First-principles data

[LAK] cubic ordered In0.75Ga0.25P (No. 215): calculated E_gap = 1.83 eV [experimental value: In0.75Ga0.25P (P63mc): band gap 1.6 eV (nanostructure, 10 K, photoluminescence assigned to band-to-band emission)]
[PBE] trigonal CSSc2 (No. 156): calculated E_gap = 1.29 eV
[r2SCAN0] wurtzite MgTe (P63mc): calculated E_gap = 4.37 eV [experimental value: band gap 3.49 eV (β, wurtzite, direct)]
[HSE06@PBE] diamond cubic Si (Fd-3m): calculated E_gap = 1.17 eV [experimental value: band gap 1.12 eV (diamond cubic, 300 K, absorptance spectroscopy with Tauc analysis)]
[PBE] Ba2Zr6BCl17 (I4/m), at 1 GPa: calculated E_gap = 1.11 eV
[r2SCAN] cubic P4TlY3Zn (No. 215): calculated E_gap = 1.21 eV
[PBEsol+D3] cubic CsF6GeNa (No. 216): calculated E_gap = 5.57 eV
[HSE06@PBE] monoclinic As2Ga3P (No. 8), ε_[001] = +1.2%, uniaxial: calculated E_gap = 1.24 eV
[PBE+D3(BJ)] SnReS3Se (P3m1), +0.75% biaxial strain in the (0001) plane: calculated E_gap = 0.00 eV
[GLLB-SC] hexagonal copper(I) bromide (No. 186), fixed CuCl cell: calculated E_gap = 2.42 eV [experimental value: unstrained CuBr (F-43m): band gap 3.0 eV]
[LDA] orthorhombic GeMgO8V2 (No. 38), fixed MgSiV2O8 cell: calculated E_gap = 0.67 eV
[GLLB-SC] HfZrO4 (I41/a): calculated E_gap = 7.40 eV
[HSE06] AsSbSeTe2 (R3m) (remark: doubtful: the step to a band edge, which was taken from another method's bands, may not hold here): calculated E_gap = 0.35 eV
[HSE06@PBE] orthorhombic ordered Sn0.75Ge0.25O2 (No. 65), under uniaxial strain of -3% in the [001] direction, other dimensions fixed: calculated E_gap = 2.78 eV
[HSEsol] trigonal Ge2S5SbSc (No. 156): calculated E_gap = 1.06 eV
[HSE06] monoclinic Nb2S8TiV (No. 8), under biaxial strain of +3% in the (001) plane: calculated E_gap = 0.00 eV
[HSE06] trigonal AlCu2InO4 (No. 164): calculated E_gap = 2.14 eV
[r2SCAN+D3(BJ)] monoclinic MgO2Sn (No. 11), shear strain of +1.2% between the [001] and [010] directions: calculated E_gap = 2.01 eV
[PBE] orthorhombic BaO6SrZr2 (No. 25): calculated E_gap = 3.21 eV
[rev-vdW-DF2] orthorhombic B3GaN2Sb2 (No. 25): calculated E_gap = 0.00 eV
[PBE] orthorhombic KLaO6Zr2 (No. 25): calculated E_gap = 3.30 eV
[HSE06@PBE] monoclinic ordered Mg0.25Zn0.75O (No. 8), shear strain of +1.8% between the [010] and [100] directions: calculated E_gap = 3.11 eV [experimental value: Mg0.25Zn0.75O (alloy, P63mc): band gap 3.83 eV (film, optical absorption)]
[WC] tetragonal I2NaTl (No. 123): calculated E_gap = 1.82 eV
[PBE0@PBE] rhombohedral AlGaIn2O6 (No. 146): calculated E_gap = 4.11 eV